DFT results

tetragonal V$_{2}$In in I4/mmm | r²SCAN (remark: The state that began with all its spins parallel has lost its moments, and lies 19 meV per spin above this order in r2SCAN, which is far less than parallel spins do in the model. So its spins don't follow the model, and none of these values can be relied on) | paramagnetic Curie temperature θ$_{p}$: -800 K
monoclinic RaMnOsO$_{6}$ in C2, Mössbauer signal from 189Os nuclei | r²SCAN | Os Mössbauer quadrupole coupling constant e²qQ: -12.91 mm/s | V$_{zz}$(Os): -18.1 ×10²¹ V/m² | EFG asymmetry parameter η at the Os site: 0.14
Li3La2NpSe6 in C2/m | r2SCAN+rVV10 shifted to the HSE06 gap | calculated absorption threshold measured from the band-gap energy: 0.20 eV | optical absorption coefficient for vertical transitions at a wavelength of 589 nm: 0.89 per μm
Ba2CaTeO6 in Fm-3m, Te vacancy | HSE06 | trap level E$_{t}$ − E$_{v}$ (4+/3+): 0.17 eV | trap depth E$_{c}$ − E$_{t}$ (4+/3+): 5.06 eV
triclinic Li$_{2}$AgOsCl$_{8}$ in P$\bar{1}$, Mössbauer signal from 189Os nuclei | r2SCAN+rVV10 | Os Mössbauer quadrupole coupling constant e²qQ: -9.53 mm/s | V$_{zz}$(Os): -13.4 ×10²¹ V/m² | EFG asymmetry parameter η at the Os site: 0.30
WCr4Ir in F-43m | r²SCAN | energy of the most stable non-altermagnetic spin configuration with respect to the most stable altermagnetic one: 0.8 meV per magnetic atom
tetragonal Hf$_{2}$Au$_{3}$ in I4/mmm | r²SCAN | V$_{zz}$(Hf): -4.35 ×10²¹ V/m² | magnitude of the Hf quadrupole coupling constant: 354 MHz | maximum hafnium nuclear quadrupole resonance (NQR) frequency: 75.9 MHz
K3Mg2HgF9 in P-3m1 | r²SCAN | V$_{zz}$(Hg): -6.92 ×10²¹ V/m² | EFG asymmetry parameter η at the Hg site: 0.00
rhombohedral ZnInGaO$_{4}$ in R3m, Sn dopant on a Ga site | r2SCAN with HSE06 band edges (remark: further charges may be stable) | trap level E$_{t}$ − E$_{v}$ (+/0): 2.98 eV
HfRu2IrB in P4/mmm | r²SCAN | V$_{zz}$(B): -0.12 ×10²¹ V/m² | magnitude of the B quadrupole coupling constant: 0.119 MHz | maximum boron nuclear quadrupole resonance (NQR) frequency: 0.060 MHz
chlorine interstitial defect at the interface of SiO$_{2}$ with silicon (111), abrupt model, 1.95·10¹⁴ at./cm² | HSE06 (remark: another sort of site lies lower; a lone dopant may differ; an idealized interface; this method failed its lab check) | energy of segregation from the silicon interior to the interface: -1.85 eV
Y6AuS5 in C2/m, 197Au Mössbauer spectrum | r²SCAN | quadrupole splitting ΔE$_{Q}$ of Au: 0.17 mm/s
tetragonal Sr$_{3}$Te$_{2}$S in I4/mmm, S self-interstitial, at the allowed chemical potentials that minimize its formation energy | r2SCAN+rVV10 with HSE06 band edges (remark: further charges may be stable) | formation energy at the VBM for charge state 0: 0.76 eV
Sr2NiAuP2 in P-6m2 | r²SCAN | V$_{zz}$(Au): 52.1 ×10²¹ V/m² | EFG asymmetry parameter η at the Au site: 0.00
tetragonal Ca$_{2}$RhAu in P4/mmm, Mössbauer signal from 197Au nuclei | r²SCAN | quadrupole splitting ΔE$_{Q}$ of Au: -0.56 mm/s | V$_{zz}$(Au): -5.25 ×10²¹ V/m² | EFG asymmetry parameter η at the Au site: 0.00
monoclinic La$_{2}$AuGe$_{2}$ in C2/m | r²SCAN | V$_{zz}$(Au): 35.9 ×10²¹ V/m² | EFG asymmetry parameter η at the Au site: 0.09 | magnitude of the Au quadrupole coupling constant: 475 MHz | maximum gold nuclear quadrupole resonance (NQR) frequency: 238 MHz
rhombohedral Na$_{3}$Cd$_{3}$OsO$_{8}$ in R$\bar{3}$m, Mössbauer signal from 189Os nuclei | r²SCAN | Os Mössbauer quadrupole coupling constant e²qQ: 10.54 mm/s | V$_{zz}$(Os): 14.8 ×10²¹ V/m² | EFG asymmetry parameter η at the Os site: 0.00
Pm-3m ZrRu(110) on R-3m CuRhO2(10-14) | r2SCAN+rVV10 (remark: this method failed a lab check: work of separation) | work of separation (WoS): 3.55 J m-2
monoclinic MgTi$_{2}$O$_{2}$(PO$_{4}$)$_{2}$ in P2$_{1}$/c, Al dopant on a Ti site, at the allowed chemical potentials that minimize its formation energy | r2SCAN with HSE06 band edges | formation energy at the VBM for charge state 0: 1.80 eV
CsCl-type TiRu | r2SCANh | heat of formation: -0.9 eV/atom [experiment: formation enthalpy -154 kJ/mol, or -0.798 eV per atom (by calorimetry)]
orthorhombic Y$_{2}$FeIrGa$_{4}$ in Amm2, Mössbauer signal from 193Ir nuclei | r²SCAN | quadrupole splitting ΔE$_{Q}$ of Ir: 2.24 mm/s | V$_{zz}$(Ir): 13.6 ×10²¹ V/m² | EFG asymmetry parameter η at the Ir site: 0.63
orthorhombic Ba$_{2}$Si in Pnma | r2SCAN + spin-orbit coupling (remark: The undoped crystal's own electrons and holes change the coefficient by 10 μV/K or more up to 10¹⁸ per cm³ at 300 K, up to 10¹⁹ at 600 K and up to 10²⁰ at 900 K, and the second set's often at heavier doping and lower temperature too. Those values, of which some even have their sign reversed, hang on the gap, and on giving electrons and holes the same relaxation time. r2SCAN usually makes a gap too narrow. HSE06 gives these bands a gap of 0.32 eV) | Seebeck coefficient at zero doping and T = 900 K: -31 uV/K
monoclinic Cu$_{2}$CoF$_{6}$ in Cc, temperature: 300 K | r2SCAN+U | median velocity of the phonons responsible for heat conduction: 2.0 km s⁻¹
tetragonal Li$_{2}$Ti$_{2}$RhIrGa$_{2}$ in P$\bar{4}$m2 | r²SCAN | V$_{zz}$(Ir): -0.21 ×10²¹ V/m² | EFG asymmetry parameter η at the Ir site: 0.00 | magnitude of the Ir quadrupole coupling constant: 4.13 MHz | maximum iridium nuclear quadrupole resonance (NQR) frequency: 2.07 MHz